Computed values

| compound | symmetry | case | theory | remark | result | experiment |
|---|---|---|---|---|---|---|
| Mo7 Ta1 | P4/mmm | uniaxially strained by -0.8% along [110] | DFT-PBEsol | doubtful | density of states within about 0.2 eV of the Fermi level 0.526 states/eV per atom | - |
| Co6SiSb | P4/mmm | -1.5% uniaxial strain along [001] | DFT-r2SCAN | - | density of states within about 0.2 eV of the Fermi level 0.897 states/eV per atom; spin polarisation near the Fermi level -68.68 %; largest spin moment on one atom 1.855 μB | - |
| Sc4AgCu2Zn | R-3m | - | WC | - | density of states within about 0.2 eV of the Fermi level 0.774 states/eV per atom | - |
| Co5 Zr1 | F-43m | - | DFT-HSE06 | - | density of states within about 0.2 eV of the Fermi level 0.749 states/eV per atom; spin polarisation near the Fermi level -39.67 %; largest spin moment on one atom 1.933 μB | - |
| Al2 Co2 Ni1 Ru1 | P3m1 | at 7.5 gigapascals | DFT-r2SCAN | - | density of states within about 0.2 eV of the Fermi level 0.564 states/eV per atom; spin polarisation near the Fermi level -31.65 %; largest spin moment on one atom 1.164 μB | - |
| Bi1 Zr1 | P213 | - | DFT-HSE06 | - | density of states within about 0.2 eV of the Fermi level 0.394 states/eV per atom; shear modulus (Hill average) 57.69 GPa; Young's modulus (Hill average) 145.5 GPa; elastic constant C11 200.5 GPa; elastic constant C12 52.25 GPa; elastic constant C44 48.75 GPa | - |
| Co8 Fe1 | I4/mmm | - | DFT-r2SCAN | - | density of states within about 0.2 eV of the Fermi level 0.686 states/eV per atom; spin polarisation near the Fermi level -63.14 %; largest spin moment on one atom 2.886 μB | - |
| Bi1 Hg2 In1 Sr1 | C2/m | under biaxial strain of +2% in the (010) plane, other dimensions fixed | LAK | doubtful | density of states within about 0.2 eV of the Fermi level 0.196 states/eV per atom | - |
| Ta5 W3 | P4/mmm | - | DFT-r2SCAN | - | density of states within about 0.2 eV of the Fermi level 0.898 states/eV per atom | - |
| Co1 Fe3 Mn3 Pt1 | P4mm | -0.75% biaxial strain parallel to (001) | BEEF-vdW | doubtful | density of states within about 0.2 eV of the Fermi level 1.265 states/eV per atom; spin polarisation near the Fermi level -9.26 %; largest spin moment on one atom 2.176 μB | - |
| Fe5Co2Pd | I-4m2 | +0.5% biaxial strain in the (001) plane | DFT-PBEsol | - | density of states within about 0.2 eV of the Fermi level 0.953 states/eV per atom; spin polarisation near the Fermi level -57.20 %; largest spin moment on one atom 2.665 μB; energy relative to the unstrained cell 0.174 meV/atom; mean in-plane stress, positive in tension 0.732 GPa | - |
| delafossite CuMnO2 | R-3m | - | vdW-DF-C09 | - | density of states within about 0.2 eV of the Fermi level 0.438 states/eV per atom; mean Fermi velocity 1.954 10⁵ m/s; spin polarisation near the Fermi level 98.02 %; largest spin moment on one atom 3.735 μB | CuMnO2 (triclinic low-temperature crednerite (C-1 setting), P-1): ordered moment 3.03 μB (for Mn, 4 K, neutron powder diffraction) |
| Cd3SnTe4 | Pm-3m | +2.25% shear strain between [110] and [001] | DFT-HSE06 | - | density of states within about 0.2 eV of the Fermi level 0.149 states/eV per atom | - |
| Ti3NbC2N2 | R3m | -4.5% uniaxial strain along [11-20], other dimensions held | vdW-DF-cx | - | density of states within about 0.2 eV of the Fermi level 0.352 states/eV per atom | - |
| Sr2Co2O5 | P4/mmm | - | DFT (LDA) | - | density of states within about 0.2 eV of the Fermi level 0.879 states/eV per atom; spin polarisation near the Fermi level -59.83 %; largest spin moment on one atom 1.432 μB | SrCoO2.5 (Ima2): ordered moment 3.12 μB (for Co, give or take 0.13, the larger of two, on the octahedral site, at 10 K, by neutron diffraction, on a powder) |
| Ni1 Re1 S4 | Cmmm | - | AM05 | - | density of states within about 0.2 eV of the Fermi level 0.757 states/eV per atom | - |
| Bi1 Ni1 Rh1 Sb1 Sr1 | P4/nmm | - | DFT-r2SCAN | - | density of states within about 0.2 eV of the Fermi level 0.668 states/eV per atom | - |
| Al2 Cu1 Ir1 | Cmme | at 3 gigapascals | HSE12s+SOC | - | density of states within about 0.2 eV of the Fermi level 0.051 states/eV per atom | - |
| Ge2 Nb1 Ta1 Zr2 | Immm | - | DFT-r2SCAN | doubtful: the average over energy may be far from the value at the Fermi level itself, and can even change the other way | density of states within about 0.2 eV of the Fermi level 0.449 states/eV per atom | - |
| Ta5W4Mo | P4/mmm | - | optB88-vdW | - | density of states within about 0.2 eV of the Fermi level 0.692 states/eV per atom | - |
| Cd1 Mg4 Pd3 | R-3m | - | DFT-HSE06 | - | density of states within about 0.2 eV of the Fermi level 0.293 states/eV per atom | - |
| Cu1 Ga2 Mn1 Pt2 Ti2 | P-4m2 | - | DFT-PBEsol | - | density of states within about 0.2 eV of the Fermi level 0.495 states/eV per atom; shear modulus (Hill average) 58.15 GPa; Young's modulus (Hill average) 158.6 GPa; elastic constant C11 262.1 GPa; elastic constant C12 135.2 GPa; elastic constant C13 183.7 GPa | - |
| TaS2 | R3m | at 6 GPa | HSE06+D3(BJ) | - | density of states within about 0.2 eV of the Fermi level 0.555 states/eV per atom; mean Fermi velocity 3.795 10⁵ m/s | - |
| Ag3 In1 Se2 | R32 | - | DFT-r2SCAN | - | density of states within about 0.2 eV of the Fermi level 0.087 states/eV per atom | - |